Computed values

Crystal & Symmetry & Functional & Remark & E$_{form}$ [eV atom⁻¹] & measured \\
\hline
trigonal scandium lithium sulfide ScLiS$_2$ & P3m1 & SevenNet-0 (machine-learned potential) & - & -1.77 & - \\
GaCu & P3m1 & PET-OMAD-S (machine-learned potential) & - & 0.03 & - \\
tetragonal titanium molybdenum carbide TiMoC & I4$_1$md & PET-OMat-S (machine-learned potential) & - & -0.42 & - \\
OsSe2 & P42/mnm & DFT-PBEsol & - & 0.01 & OsSe2 (Pa-3): formation enthalpy = -136 kJ/mol (powder, 298 K, torsion effusion decomposition pressures) \\
TaMo3 & P4/mmm & DFT-r2SCAN & - & -0.13 & - \\
orthorhombic TaTiMo$_2$ intermetallic & Cmm2 & DFT-PBEsol & - & -0.04 & - \\
tetragonal rubidium lithium selenide RbLiSe & P4/nmm & DFT-r2SCAN & doubtful: it includes the strain energy of another functional's geometry & -1.38 & - \\
rock-salt CdTe & Fm-3m & BLYP & - & -0.30 & CdTe (F-43m): formation enthalpy = -101 kJ/mol (metal solution calorimetry) \\
tetragonal TiTaWAl$_5$ intermetallic & P4/mmm & DFT-r2SCAN & - & -0.26 & - \\
Ga3N2P & P3m1 & DFT-PBE & doubtful: it includes the strain energy of another functional's geometry & -0.24 & - \\
Hf$_2$CSn MAX phase & - & PW91 & - & -0.80 & - \\
hexagonal molybdenum phosphide & - & DFT (LDA) & - & -0.79 & - \\